Calculated properties

Formula & Space group & System & observed & Theory & Remark & Result \\
\hline
ScVO4 & Cmcm & - & ScVO4 (zircon, I41/amd): bulk modulus 178 GPa (300 K, high-pressure powder XRD) & PBEsol & - & bulk modulus 87 GPa \\
CdZnSrF$_{6}$ & P312 & - & - & GW (G0W0 from r2SCAN) & - & calculated band gap 8.04 eV \\
Be$_{3}$Mg$_{2}$S$_{4}$Se & Imm2 & - & - & r2SCAN & - & electron effective mass 0.43 m_e \\
MgHfCu2Ga2 & P-3m1 & - & - & WC+SOC & - & calculated band gap 0.00 eV \\
BaSr2S3 & Immm & - & - & PET-OMat-S (machine-learned potential) & - & lowest optical phonon at the zone centre (negative if imaginary) 82.06 cm⁻¹ \\
Ru$_{2}$TaZr & P4/mmm & - & - & rev-vdW-DF2 & - & volume 16.5 Å³/atom \\
Cu$_{2}$AgPSe$_{4}$ & I-42m & - & - & r2SCAN & - & hole mass (harmonic mean over directions) 0.204 m_e \\
BaTi2P2 & I4/mmm & - & - & SOGGA11 & - & calculated band gap 0.00 eV \\
TiIr6Rh & Fm-3m & - & - & PBEsol+SOC & doubtful & density of states within about 0.2 eV of the Fermi level 0.720 states/eV per atom \\
ZnAg$_{2}$SiO$_{4}$ & Pc & ε$_{biax}$ = +3% in the (001) plane & - & PET-MAD-S 1.6 (machine-learned potential) & - & lowest optical phonon at the zone centre (negative if imaginary) 40.92 cm⁻¹ \\
ordered PtSi$_{0.75}$Ge$_{0.25}$ & Pm & - & - & AM05 & - & density of states within about 0.4 eV of the Fermi level 0.256 states/eV per atom \\
B2 VFe & - & ε$_{biax}$ = -3% in the (001) plane & - & PBEsol & without LO-TO splitting & highest zone-center phonon 222 cm-1 \\
ZnNaRbF$_{6}$ & P312 & same cell size and shape as RbNaHgF$_{6}$ & - & optPBE-vdW & doubtful: a missing or small moment may come from starting with too little spin, or none & density of states within about 0.2 eV of the Fermi level 2.370 states/eV per atom \\
PbSn$_{2}$Si$_{5}$ & Cm & - & - & r2SCAN & - & highest zone-centre vibration of the computed cell 482.5 cm⁻¹; energy of mixing from Sn3Si5 and Pb3Si5 in the Cm structure 4.248 meV/atom \\
AlN & - & strained +1.12% in shear between [0001] and [11-20] & unstrained AlN (P63mc): band gap 6.0 eV (direct) & optB88-vdW & - & calculated smallest direct gap 4.311 eV \\
Pd$_{2}$PtMg & P4/mmm & ε$_{biax}$ = +2% in the (001) plane & - & optPBE-vdW & - & density of states within about 0.2 eV of the Fermi level 0.966 states/eV per atom; mean Fermi velocity 3.607 10⁵ m/s; energy relative to the unstrained cell 3.545 meV/atom; mean in-plane stress, positive in tension 1.931 GPa \\
PtPdSb & F-43m & - & - & PBEsol & - & formation energy -0.24 eV/atom \\
CdZn2STe2 & I-4m2 & -3% uniaxial strain along [001] & - & PBEsol & - & calculated band gap 0.88 eV \\
ordered Cs$_{2}$S$_{0.5}$Te$_{0.5}$ & R-3m & - & - & PBEsol & - & lowest optical phonon at the zone centre (negative if imaginary) 30.89 cm⁻¹; mean electronic relative permittivity 3.676; long-wavelength refractive index (mean over directions) 1.917; birefringence (extraordinary less ordinary index) 0.007 \\
PtPd2 & Cmcm & on the lattice of PtNi2 & - & r2SCAN+rVV10 & - & calculated band gap 0.00 eV \\
CsZnSbCl6 & P312 & - & - & PET-OMat-S (machine-learned potential) & - & bulk modulus 14 GPa \\
Al$_{4}$Ag & R-3m & -2% axial strain in the [11-20] direction & - & HSEsol & - & volume 16.0 Å³/atom \\
wolframite-type NbGaO$_{4}$ & - & - & - & r2SCAN & - & energy relative to the C2/m structure 0.08 meV/atom \\
ordered Si$_{0.5}$Ge$_{0.5}$ & P-6m2 & ε$_{biax}$ = -0.5% in the (0001) plane & - & LDA & - & volume 20.7 Å³/atom \\